DFT results

| formula | symmetry | system | method | remark | result | experimental value |
|---|---|---|---|---|---|---|
| Ti3MoAl4 | C2 | - | r2SCAN | - | mean distance from the Mo site to its 12 nearest neighbours 2.833 Å | - |
| CaB2C2 | Pnnm | - | revTPSS | - | density of states within about 0.2 eV of the Fermi level 0.061 states/eV per atom | - |
| TiTa2Nb3 | P4/mmm | +1.5% uniaxial strain along [110] | CHGNet 0.3.0 (machine-learned potential) | - | lowest optical phonon at the zone centre (negative if imaginary) 31.27 cm⁻¹ | - |
| VC | Cmcm | on the lattice of VB | r2SCAN | - | density of states within about 0.2 eV of the Fermi level 0.774 states/eV per atom; mean Fermi velocity 3.757 10⁵ m/s; Drude plasma energy (mean over directions) 6.451 eV; resistivity times mean free path, ρλ (mean over directions) 5.475 10⁻¹⁶ Ω m² | - |
| NbTaC2 | P4mm | - | PET-OMAD-S (machine-learned potential) | - | formation energy -0.66 eV/atom | - |
| CdGeN2 | I-42d | +0.8% biaxial strain in the (001) plane | r2SCAN | - | energy relative to the unstrained cell 0.790 meV/atom; mean in-plane stress, positive in tension 1.272 GPa | - |
| InAs (indium arsenide) | Cmc2_1 | - | PBEsol | - | volume 28.2 Å³/atom | InAs (F-43m): volume = 27.79 Å³/atom (diffraction) |
| C15 NbCr2 | Fd-3m | +1% biaxial strain in the (001) plane | LDA | - | density of states within about 0.2 eV of the Fermi level 1.194 states/eV per atom | - |
| Cu3Sn | P63/mmc | +1% biaxial strain in the (0001) plane | WC | - | density of states within about 0.2 eV of the Fermi level 0.289 states/eV per atom | - |
| RbYTe2 | R3m | - | TASK | - | hole mass (harmonic mean over directions) 0.513 m_e | - |
| LiAgCl2 | I-42d | - | r2SCAN | - | lowest optical phonon at the zone centre (negative if imaginary) 24.22 cm⁻¹; mean electronic relative permittivity 2.938; long-wavelength refractive index (mean over directions) 1.714; birefringence (extraordinary less ordinary index) -0.015 | - |
| BaMgAu | P4/nmm | - | r2SCAN | - | resistivity times mean free path, ρλ (along c) 25.14 10⁻¹⁶ Ω m² | - |
| Mg3HgZn4S8 | P3m1 | - | PBEsol | - | elastic Debye temperature 293.0 K | - |
| In2AlP2N | Cm | - | r2SCAN | - | formation energy -0.43 eV/atom | - |
| Al3AsSb2 | I-4m2 | - | r2SCAN+rVV10 | - | calculated band gap 1.27 eV | - |
| TiNbO4 | I-4m2 | - | SevenNet-0 (machine-learned potential) | without LO-TO splitting | highest zone-center phonon frequency 465 cm-1 | - |